{"compound": "wurtzite AlP", "space_group": "P63mc", "method": "DFT (r2SCAN)", "volume [Å³ per atom]": 21}
{"compound": "Ti2Si2O7", "space_group": "No. 12", "method": "r²SCAN+U", "volume [Å³ per atom]": 11}
{"compound": "MnGeO4", "space_group": "No. 13", "method": "DFT (r2SCAN)", "volume [Å³ per atom]": 9}
{"compound": "PbHfN2", "space_group": "R-3m", "method": "r²SCAN+rVV10", "volume [Å³ per atom]": 14}
{"compound": "Zr2N", "space_group": "No. 136", "method": "DFT (r2SCAN)", "volume [Å³ per atom]": 16}
{"compound": "NiPd3O6", "space_group": "R3", "method": "r²SCAN+U", "volume [Å³ per atom]": 11}
{"compound": "Re2Mg2Te5", "space_group": "No. 148", "method": "DFT (r2SCAN)", "volume [Å³ per atom]": 36}
{"compound": "chalcopyrite CuBSe2", "space_group": "I-42d", "method": "r²SCAN+rVV10", "volume [Å³ per atom]": 17}
{"compound": "Mg23Sb3N3", "space_group": "No. 99", "method": "DFT (r2SCAN)", "volume [Å³ per atom]": 19}
{"compound": "Ti10O13N3", "space_group": "No. 63", "method": "DFT (r2SCAN)", "volume [Å³ per atom]": 11}
{"compound": "Rh2ZrY4N", "space_group": "No. 15", "method": "DFT (PBEsol)", "volume [Å³ per atom]": 21}
{"compound": "Cr16O23", "space_group": "C2", "method": "r²SCAN+U", "volume [Å³ per atom]": 10}
{"compound": "NiMnO2", "space_group": "R-3m", "method": "r²SCAN+U", "volume [Å³ per atom]": 10}
{"compound": "CuNiCsP2", "space_group": "No. 129", "method": "DFT (r2SCAN)", "volume [Å³ per atom]": 22}
{"compound": "GaCaB3O7", "space_group": "No. 67", "method": "DFT (r2SCAN)", "volume [Å³ per atom]": 9}
{"compound": "Cd2HgSeS2", "space_group": "No. 44", "method": "r²SCAN+rVV10", "volume [Å³ per atom]": 26}
{"compound": "Sn2AsTe", "space_group": "No. 166", "method": "DFT (PBEsol)", "volume [Å³ per atom]": 27}
{"compound": "rhombohedral elemental antimony", "experiment": "volume 29.99 Å³/atom (78 K, diffraction)", "method": "r²SCAN+rVV10", "volume [Å³ per atom]": 31}
{"compound": "FeCoBi2O6", "space_group": "No. 146", "method": "hybrid DFT (HSE06)", "volume [Å³ per atom]": 12}
{"compound": "La3CdRh4O14", "space_group": "C2", "method": "DFT (r2SCAN)", "volume [Å³ per atom]": 13}
{"compound": "WTiC2", "space_group": "No. 166", "method": "DFT (PBEsol)", "volume [Å³ per atom]": 10}
{"compound": "SbTe4", "space_group": "No. 11", "method": "rev-vdW-DF2", "volume [Å³ per atom]": 32}
{"compound": "Ni2CrVO6", "space_group": "R3", "method": "r²SCAN+U", "volume [Å³ per atom]": 10}
{"compound": "Zn(C2H3O2)2·2H2O", "space_group": "No. 15", "experiment": "volume 9.86 Å³/atom (292 K, diffraction)", "method": "r²SCAN+rVV10", "volume [Å³ per atom]": 9}
{"compound": "MoW2Ta3N4", "space_group": "No. 38", "method": "DFT (r2SCAN)", "volume [Å³ per atom]": 12}
{"compound": "K3Ta3O12B2", "space_group": "No. 189", "experiment": "volume 13.02 Å³/atom (diffraction)", "method": "DFT (r2SCAN)", "volume [Å³ per atom]": 13}
{"compound": "SnAu4Cu", "space_group": "No. 146", "method": "DFT (r2SCAN)", "volume [Å³ per atom]": 17}
{"compound": "ZrCaSb", "space_group": "No. 129", "method": "DFT (r2SCAN)", "volume [Å³ per atom]": 27}
{"compound": "SnNaP", "space_group": "No. 186", "method": "r²SCAN+rVV10", "volume [Å³ per atom]": 25}
{"compound": "Zn2HgMg2Se5", "space_group": "No. 119", "method": "r²SCAN+rVV10", "volume [Å³ per atom]": 25}
{"compound": "LiRb2Sb", "space_group": "No. 194", "method": "HSE06+D3", "volume [Å³ per atom]": 34}
{"compound": "VCs3Se4", "space_group": "No. 62", "method": "DFT (r2SCAN)", "volume [Å³ per atom]": 39}